Calculated properties

compound & space group & case & measured & theory & calculated E$_g$ (direct) [eV] \\
\hline
SiHfO4 & Cmmm & - & - & WC & 1.843 \\
monoclinic Na$_4$ZrCO$_6$ & C2 & - & - & LDA & 3.698 \\
rhombohedral ZnGeTi$_2$O$_6$ & R3 & - & - & HSE03 & 2.635 \\
tetragonal SnGeO$_2$ & P4/nmm & - & - & PBE0@PBE & 2.150 \\
alpha-trisilicon tetranitride & - & - & optical gap 5.6 eV (powder, diffuse reflectance edge) & PBE+D3(BJ) & 4.776 \\
hexagonal Na3Sb & P63/mmc & - & band gap 1.1 eV (hexagonal, n-type photocathode) & r2SCAN+rVV10 & 1.010 \\
ZnIn2S4 & P63mc & -3% uniaxial strain along [1-100] & unstrained ZnIn2S4 (hexagonal, P63mc): band gap 2.4 eV (powder, UV-vis diffuse reflectance) & HSE06+D3(BJ)-ATM & 0.923 \\
hexagonal Ga$_2$SeS & P$\bar{6}$m2 & -1.5% biaxial strain in the (0001) plane, other dimensions held & - & HSE06@PBE & 2.174 \\